First-principles data

With r2SCAN, we obtain for Mn3WO6 (space group R-3) a B0 of 137 GPa.
With r2SCAN+rVV10, we obtain for CdZn7P16 (space group Pc) a B0 of 78 GPa.
With r2SCAN+rVV10, we obtain for Mg5InAl9Te20 (space group I-4) a B0 of 32 GPa.
With r2SCAN+rVV10, we obtain for AgCuGaAlS4 (space group P2221) a B0 of 81 GPa.
With r2SCAN+rVV10, we obtain for KV2Mo2O8(AsO4) (space group P1) a B0 of 33 GPa.
With r2SCAN, we obtain for beta-NaFeO2-type MgSiN2 a B0 of 186 GPa. Experiment gives MgSiN2 (Pna21) a bulk modulus of 184 GPa (powder).
Calculations on Ra3Ge2Si2Se (space group I4cm) with r2SCAN+rVV10 yield a B0 of 36 GPa.
Calculations on Ba2In2O5 (space group Pbam) with r2SCAN yield a B0 of 99 GPa.
With r2SCAN+rVV10, we obtain for GaP6N11 (space group Cm) a B0 of 187 GPa.
With r2SCAN, we obtain for B2 TiRu (space group Pm-3m) a B0 of 230 GPa.
Calculations on ReN2H (space group P3m1) with r2SCAN+rVV10 yield a B0 of 179 GPa.
With PBEsol, we obtain for SrPd2As2 (space group I4/mmm) a B0 of 93 GPa.